Computed values

Ga2AlIn3S3Se3 [No. 8], two-dimensional structure, number of layers: 2 | PBEsol+D3 | theoretical smallest valence-to-conduction band gap at the same k-point: 1.205 eV
CsAsF6 [R-3] | HSE06@PBE | theoretical smallest valence-to-conduction band gap at the same k-point: 8.272 eV
ZB gallium arsenide, (110) surface plane, 16.3 Å thick film | HSE06@PBE | theoretical smallest valence-to-conduction band gap at the same k-point: 1.294 eV; vs expt.: bulk GaAs (cubic, F-43m): band gap 1.35 eV
CdZn2SeTe2 [P3m1], (11-20) surface, 8.5 Å film | HSE | theoretical smallest valence-to-conduction band gap at the same k-point: 2.521 eV
wurtzite SnC [P63mc] | GGA-PBEsol | theoretical smallest valence-to-conduction band gap at the same k-point: 1.109 eV
SiO2, (100) film, about 8 Å thick | GGA-PBE | theoretical smallest valence-to-conduction band gap at the same k-point: 5.496 eV
ordered Ge0.4Si0.6 [No. 12], (001) surface plane, 10.6-Å-thick slab passivated with hydrogen | HSE06@PBE | theoretical smallest valence-to-conduction band gap at the same k-point: 1.950 eV
3R-tungsten disulfide [No. 160] | r²SCAN+D3(BJ) | theoretical smallest valence-to-conduction band gap at the same k-point: 1.979 eV; vs expt.: smallest direct gap 2.06 eV (3R, 77 K, A exciton transition energy, exciton binding not added)
GaAl2B3N3P3 [No. 157] | PBE0@PBE | theoretical smallest valence-to-conduction band gap at the same k-point: 2.466 eV
fergusonite LaNbO4 [C2/c], (010) surface, 5.7 Å film | GGA-PBE | theoretical smallest valence-to-conduction band gap at the same k-point: 4.224 eV; vs expt.: bulk LaNbO4 (monoclinic fergusonite, C2/c): band gap 4.35 eV (powder, UV-vis diffuse reflectance)
TiGeO4 [No. 65], (010) surface plane, 9.6 Å thick film | GGA-PBEsol | theoretical smallest valence-to-conduction band gap at the same k-point: 0.743 eV
ordered W0.5Mo0.5Se2 [No. 51] | optB88-vdW | theoretical smallest valence-to-conduction band gap at the same k-point: 1.197 eV; vs expt.: W0.5Mo0.5Se2 (alloy, P63/mmc): smallest direct gap 1.6 eV (80 K, reflectance)